DFT results

Task: estimate the PBEsol result for CHf3 (Immm, #71).
Answer: formation energy per atom -0.45 eV atom⁻¹

Task: estimate the SOGGA result for Ti8Zn3Pt (C2/m).
Answer: cell volume per atom 15.5 Å³ per atom

Q: What does HSE06 give for GaHfMgZn (Pmmm, #47) (+1.5% biaxial strain in the (010) plane)?
A: The electronic density of states near the Fermi level (within about 0.2 eV) is 0.260 states/eV per atom, the mean magnitude of the group velocity on the Fermi surface is 7.528 10⁵ m/s, the E_strained − E_unstrained is 4.286 meV/atom and the average in-plane stress (σxx + σyy)/2 (tensile > 0) is 2.544 GPa.

Q: What does vdW-DF3-opt2 give for N4TiVZr2 (P3m1, #156)?
A: The calculated bandgap energy is 0.00 eV.

Task: estimate the PBE0 result for CsGeSb (P3m1, #156).
Answer: cell volume per atom 36.0 Å³ per atom

Task: estimate the SevenNet-l3i5 (machine-learned potential) result for Ba2In4O9Sr (R32, #155).
Answer: cell volume per atom 15.8 Å³ per atom

Q: What does MACE-MPA-0 (machine-learned potential) give for NbHf2SiC4 (P3m1) (remark: without LO-TO splitting)?
A: The highest optical phonon frequency at Γ is 555 cm-1.

Q: What does r2SCAN give for BeCd3S2Te2 (Fmm2, #42) (remark: doubtful)?
A: The total (electronic + ionic) dielectric constant is 10.5.

Q: What does r2SCAN give for Hf2NZn (R-3m, #166) (-2.4% biaxial strain in the (0001) plane)?
A: The strain perpendicular to the (0001) plane is 2.096 %.

Q: What does Stillinger-Weber (force field) give for Cd6S3Se2Te (P-4m2, #115)?
A: The lowest zone-center optical phonon frequency (negative if imaginary) is 46.47 cm-1.

Q: What does N12-SX give for AgLaMgNa (F-43m, #216) (on the lattice of CaMgLaAg)?
A: The electronic density of states near the Fermi level (within about 0.2 eV) is 0.866 states/eV per atom and the mean magnitude of the group velocity on the Fermi surface is 4.235 10⁵ m/s.

Task: estimate the r2SCAN result for Zr2S (P-3m1).
Answer: Debye temperature ΘD from the average sound velocity 368.5 K

Task: estimate the SevenNet-0 (machine-learned potential) result for InN2SZr4 (P-6m2, #187).
Answer: GH 49.13 GPa, Young's modulus E in the Hill approximation 132.1 GPa, stiffness matrix element C11 197.6 GPa, stiffness matrix element C12 97.49 GPa, stiffness matrix element C13 120.3 GPa and stiffness matrix element C33 206.6 GPa

Task: estimate the HSE06 result for AlN3Y2 (Immm, #71) (+2.4% biaxial strain in the (010) plane, other dimensions held).
Answer: calculated bandgap energy 1.65 eV

Task: estimate the PET-OMat-S (machine-learned potential) result for kotulskite (PdTe) (P63/mmc) (+1% biaxial strain in the (0001) plane).
Answer: E_strained − E_unstrained 2.076 meV/atom and average in-plane stress (σxx + σyy)/2 (tensile > 0) 1.483 GPa

Q: What does HSE06 give for SiO2 (I-42d) (+1% uniaxial strain along [110])?
A: The cell volume per atom is 15.6 Å³ per atom.
In the lab, unstrained SiO2 (P3221) shows a volume of 12.56 Å³/atom (diffraction).

Q: What does optPBE-vdW give for zinc-blende BeS (F-43m) (-1% biaxial strain in the (111) plane)?
A: The E_strained − E_unstrained is 2.170 meV/atom and the average in-plane stress (σxx + σyy)/2 (tensile > 0) is -2.345 GPa.

Q: What does MACE-MPA-0 (machine-learned potential) give for BiGa2O8Sb (Immm, #71) (remark: without LO-TO splitting)?
A: The highest optical phonon frequency at Γ is 690 cm-1.

Q: What does PBEsol give for Pd2PtSc (P4/mmm, #123) (at 15 GPa)?
A: The electronic density of states near the Fermi level (within about 0.2 eV) is 0.717 states/eV per atom and the mean magnitude of the group velocity on the Fermi surface is 3.725 10⁵ m/s.

Task: estimate the OFR2 result for FeHfInIr (F-43m, #216).
Answer: cell volume per atom 15.7 Å³ per atom

Task: estimate the r2SCAN result for O6Ra2SbY (Fm-3m, #225).
Answer: formation energy per atom -2.89 eV atom⁻¹

Task: estimate the HSE06 result for AsB2NbTa2 (Amm2, #38) (on the lattice of Ta2NbAsP2).
Answer: calculated bandgap energy 0.00 eV

Task: estimate the r2SCAN result for CaGePRu2 (Fmm2, #42).
Answer: theoretical density 6.779 g/cm³, mean nearest-neighbour distance 2.507 Å and mean bond length at the P site for 5-fold coordination 2.374 Å

Q: What does PBEsol give for AuCuO4Sr2 (P4/mmm, #123) (remark: without LO-TO splitting)?
A: The highest optical phonon frequency at Γ is 694 cm-1.

Q: What does HSE06 give for O6Si2Ti (P-31m, #162)?
A: The calculated bandgap energy is 3.87 eV.

Q: What does LDA give for Ga4Ge4STe3 (Pm, #6)?
A: The E_mix (ref. GaGeTe and GaGeS, both R-3m) is 8.107 meV/atom.

Task: estimate the r2SCAN result for Br3GaRb (C2/m, #12).
Answer: lattice parameter along the a axis 12.83 Å, lattice parameter b 7.520 Å, cell length c 8.464 Å, theoretical density 3.537 g/cm³, mean nearest-neighbour distance 2.626 Å and lattice parameter β (conventional cell) 114.7 °

Q: What does PBEsol give for Li4Ge4AsP3 (R3m)?
A: The stiffness matrix element C33 is 35.60 GPa, the stiffness matrix element C44 is 18.47 GPa, the highest Γ-point phonon frequency of the simulation cell is 365.7 cm-1, the Voigt-Reuss-Hill Poisson ratio ν_VRH is 0.219, the vL (polycrystal) is 4.489 km s⁻¹ and the polycrystalline transverse sound velocity is 2.692 km s⁻¹.

Q: What does r2SCAN give for CaZn2O3 (P31m)?
A: The cell volume per atom is 13.5 Å³ per atom.

Q: What does HSEsol give for Pd2SnY (Fm-3m, #225)?
A: The cell volume per atom is 18.7 Å³ per atom.
As measured, Pd2SnY (Fm-3m) has a volume of 18.96 Å³/atom (diffraction).

Task: estimate the SCAN+rVV10 result for PRbSe3 (Immm, #71).
Answer: cell volume per atom 30.0 Å³ per atom
When PRbSe3 (P3121) is measured, the volume is 29.22 Å³/atom (100 K, diffraction).

Task: estimate the HSE06 result for Mg2SiO4 (magnesium orthosilicate) (Cmc21, #36).
Answer: calculated minimum direct band gap 6.794 eV
Experiment gives Mg2SiO4 (forsterite, Pnma) a band gap of 8.8 eV.